Computed values

[HSE] NiO8Cl2, two-dimensional structure: calculated band gap = 5.5 eV
[optB88-vdW] delta-yttrium dihydride (Fm-3m, No. 225): calculated band gap = 0.0 eV
[HSE06@PBE] InGa2Al3N6 (P3m1, No. 156), -2.4% biaxial strain in (11-20), no Poisson relaxation: calculated band gap = 2.4 eV
[WC] tantalum disilicide (Cmcm, No. 63): calculated band gap = 0.0 eV [lab value: TaSi2 (P6422): band gap = 0 eV (a metal, no gap)]
[GGA-PBEsol] Li2TaNbO6 (Fm-3m), at 10 GPa: calculated band gap = 2.0 eV
[PBE0@PBE] MgCdZn6O8 (Cm, No. 8), +1% (001) biaxial strain: calculated band gap = 3.2 eV
[r²SCAN+D3(BJ)] Zn5Se2Te3 (R3m, No. 160), -3.6% (0001) biaxial strain: calculated band gap = 1.0 eV
[GGA-PBEsol] PbAl2ZrO6 (P4/mmm, No. 123), external pressure of 4 GPa: calculated band gap = 1.8 eV
[HSE06@PBE] GeZrO3 (Amm2): calculated band gap = 3.5 eV
[GGA-PBEsol] Ti8Al4CN3 (P-3m1, No. 164), +2% biaxial strain in (0001), no Poisson relaxation: calculated band gap = 0.0 eV
[r²SCAN] Pb4SnSe5 (I4/mmm, No. 139), shear strain of +2.25% between the [100] and [001] directions: calculated band gap = 0.0 eV
[LDA] Nb2CoNi (Pmmm, No. 47): calculated band gap = 0.0 eV
[LDA] ZrTaWC3 (P-3m1), P-3m1 order with 0% unlike pairs: calculated band gap = 0.0 eV
[HSE06@PBE] GeSi2N4 (Pm, No. 6): calculated band gap = 5.0 eV
[r²SCAN] molybdenum phosphide (P63/mmc, No. 194), -1.5% [1-100] uniaxial strain: calculated band gap = 0.0 eV [lab value: unstrained MoP (P-6m2): band gap = 0 eV (a metal, no gap)]
[LDA] ZrMoN2 (P-3m1, No. 164), external pressure of 5 GPa: calculated band gap = 0.0 eV